Calculated properties

CuF8Sb2 [C2/m] by r2SCAN+U+rVV10 → zz component of the Cu electric-field-gradient tensor in its principal axis system 21.2 ×10²¹ V/m², quadrupole asymmetry parameter for copper 0.29, abs(C_Q) for Cu 113 MHz, position of the highest-frequency peak in the copper NQR spectrum 57.1 MHz, zz component of the Sb electric-field-gradient tensor in its principal axis system -27.3 ×10²¹ V/m², quadrupole asymmetry parameter for antimony 0.70
AuIn4Ir2 [R-3m] by r²SCAN → Ir 5d orbital occupancy per atom 8.2, DOS-weighted average of E − E_F over occupied Ir 5d states -2.25 eV, Au 5d orbital occupancy per atom 9.6, DOS-weighted average of E − E_F over occupied Au 5d states -4.62 eV, In 5s orbital occupancy per atom 1.2, DOS-weighted average of E − E_F over occupied In 5s states -5.69 eV
Ag3S8Sb4 [C2/m] by r²SCAN → average volume per atom 22 A^3/atom
F3ORe [P42/mnm] by r2SCAN+rVV10 → calculated band gap including spin-orbit coupling 0.00 eV
Al2BaSi2 [Pnma] by r²SCAN (remark: metallic, and in good metals electrons carry most of the heat) → K/μ 1.52, speed of longitudinal sound waves 5.77 km s⁻¹, transverse sound velocity 3.42 km s⁻¹, Debye sound velocity v_D 3.78 km s⁻¹, Debye temperature T_D 394 K, lower limit of lattice thermal conductivity 0.86 W/m·K
olivine-type Ca2GeS4 by r2SCAN+rVV10 → m_e* (DOS) 2.2 m_e, N_C (300 K) 8.3e+19 per cm³, energy separation between the two lowest conduction bands 0.00 eV, valence-band hole effective mass 2.0 m_e, density of states effective mass of holes 4.7 m_e, effective DOS N_v (T = 300 K) 2.6e+20 per cm³
DyGeTi [P4/nmm] by r²SCAN → Dy 5d orbital occupancy per atom 2.1, DOS-weighted average of E − E_F over occupied Dy 5d states -1.84 eV, Ti 3d orbital occupancy per atom 2.9, DOS-weighted average of E − E_F over occupied Ti 3d states -1.32 eV, Ge 4s orbital occupancy per atom 1.3, DOS-weighted average of E − E_F over occupied Ge 4s states -8.60 eV
LiPtSnY [F-43m] by r²SCAN → C11 152 GPa, C12 77.2 GPa, C44 71.5 GPa
CaNi2Si3 [Cmcm] by r²SCAN → ρλ product along the least favorable axis 50.2 ×10⁻¹⁶ Ω m²
ScHf2Zr4 [R-3m] by r²SCAN → lightness in the CIE L*a*b* color space 82, CIELAB red-green coordinate a* -1, CIELAB b* 1, CIELAB chroma C* 2
Au2RhSn4 [C2/m] by r²SCAN → reflectivity (450 nm) 64 %, reflectivity (550 nm) 63 %, reflectivity (633 nm) 62 %, reflectivity (650 nm) 62 %
spinel zinc chromite by HSE → calculated smallest direct band-gap energy E_g,dir 4.59 eV
Ca3P2 [C2/m] by r2SCAN+rVV10 → mean atoms-in-molecules (AIM) basin volume for Ca 15.4 Å^3, mean atoms-in-molecules (AIM) basin volume for P 44.2 Å^3
Ni2RhZr2 [P4/mbm] by r²SCAN → reflectivity (450 nm) 52 %, reflectivity (550 nm) 51 %, reflectivity (633 nm) 56 %, reflectivity (650 nm) 57 %
CsEuS3Zn [Cmcm] by HSE → calculated smallest direct band-gap energy E_g,dir 1.37 eV
2H-lanthanum(II) bromide by r2SCAN+rVV10 → mean atoms-in-molecules (AIM) basin volume for La 26.6 Å^3, mean atoms-in-molecules (AIM) basin volume for Br 36.9 Å^3
TcZr3 [Immm] by r²SCAN → imaginary part of the dielectric constant due to interband transitions at 0.5 eV 54, imaginary part of the dielectric constant due to interband transitions at 0.75 eV 42, imaginary part of the dielectric constant due to interband transitions at 1 eV 33, imaginary part of the dielectric constant due to interband transitions at 1.25 eV 29, imaginary part of the dielectric constant due to interband transitions at 1.5 eV 24, imaginary part of the dielectric constant due to interband transitions at 2 eV 23
GeHfRh2 [Cmcm] by r²SCAN → shortest Rh–Ge bond length 2.52 Å, shortest Rh–Hf bond length 2.78 Å
CoV8 [I4/mmm] by r²SCAN → volume magnetization μ_0M 0.050 T, spin polarization at E_F -14 %
Ge4TaV [C2/m] by r²SCAN (remark: metallic, and in good metals electrons carry most of the heat) → K/μ 1.25, speed of longitudinal sound waves 5.78 km s⁻¹, transverse sound velocity 3.60 km s⁻¹, Debye sound velocity v_D 3.96 km s⁻¹, Debye temperature T_D 475 K, lower limit of lattice thermal conductivity 1.2 W/m·K
C4H10N2S [P21/c] by r2SCAN+rVV10 → C 2p orbital occupancy per atom 2.8, VBM-referenced center of mass of the occupied C 2p partial DOS -5.64 eV, H 1s orbital occupancy per atom 0.6, VBM-referenced center of mass of the occupied H 1s partial DOS -5.56 eV, N 2p orbital occupancy per atom 3.3, VBM-referenced center of mass of the occupied N 2p partial DOS -5.21 eV
AlMg2PdPt2Zr3 [Amm2] by r²SCAN → zz component of the Mg electric-field-gradient tensor in its principal axis system 0.36 ×10²¹ V/m², quadrupole asymmetry parameter for magnesium 0.49, abs(C_Q) for Mg 1.73 MHz, position of the highest-frequency peak in the magnesium NQR spectrum 0.498 MHz, zz component of the Pd electric-field-gradient tensor in its principal axis system 4.80 ×10²¹ V/m², quadrupole asymmetry parameter for palladium 0.36
KV2O4(IO3)3 [Ima2] by r²SCAN → K 3p orbital occupancy per atom 6.0, VBM-referenced center of mass of the occupied K 3p partial DOS -11.27 eV, V 3d orbital occupancy per atom 2.9, VBM-referenced center of mass of the occupied V 3d partial DOS -3.50 eV, I 5p orbital occupancy per atom 2.2, VBM-referenced center of mass of the occupied I 5p partial DOS -5.09 eV
orthorhombic zinc monoantimonide by r2SCAN+rVV10 shifted to the HSE06 gap → refractive index n_a at 589 nm 6.69, refractive index n along [010] at λ = 589 nm 4.55, refractive index along the c axis at 589 nm 4.46 [experiment: refractive index 4.51 (single crystal, along a, polarised mid-infrared interference fringes), refractive index 4.3 (single crystal, along c, polarised mid-infrared interference fringes)]
IrLa4Te3 [Cmmm] by r2SCAN+rVV10 → plasma energy 2.24 eV, √⟨v_F²⟩ 2.83 ×10⁵ m/s, ρ_0 × λ 29.0 ×10⁻¹⁶ Ω m², min. plasma freq. 1.90 eV, Drude plasma energy (maximum over directions) 2.61 eV, ρλ along the most favorable axis 21.7 ×10⁻¹⁶ Ω m²
dicobalt trisulfate (Co2(SO4)3) [R-3c] by HSE → calculated smallest direct band-gap energy E_g,dir 2.16 eV
Ba2Ga2Mg3 [C2/m] by r²SCAN → elastic shear modulus 18.5 GPa, elastic modulus 45.8 GPa, negative ratio of transverse to axial strain 0.24, calculated density 3.88 g cm⁻³, bulk modulus 29.3 GPa, universal anisotropic index 0.44
InSc2Y [P4/mmm] by r²SCAN → Sc–Sc nearest-neighbor distance 3.28 Å, shortest Y–In bond length 3.28 Å
Bi5In5Sn2 [C2/m] by r2SCAN+rVV10 → lightness in the CIE L*a*b* color space 91, CIELAB red-green coordinate a* 1, CIELAB b* 1, CIELAB chroma C* 1
Ni6Sb [R-3m] by r²SCAN → Ni 3d orbital occupancy per atom 8.9, DOS-weighted average of E − E_F over occupied Ni 3d states -1.76 eV, Sb 5s orbital occupancy per atom 1.5, DOS-weighted average of E − E_F over occupied Sb 5s states -11.19 eV, Sb 5p orbital occupancy per atom 3.6, DOS-weighted average of E − E_F over occupied Sb 5p states -5.37 eV
La3Mg2Pd3 [P63/mcm] by r²SCAN → mean atoms-in-molecules (AIM) basin volume for La 26.0 Å^3, mean atoms-in-molecules (AIM) basin volume for Mg 8.1 Å^3, mean atoms-in-molecules (AIM) basin volume for Pd 32.9 Å^3
AcBiAs2 [Pm] by r2SCAN+rVV10 → average volume per atom 32 A^3/atom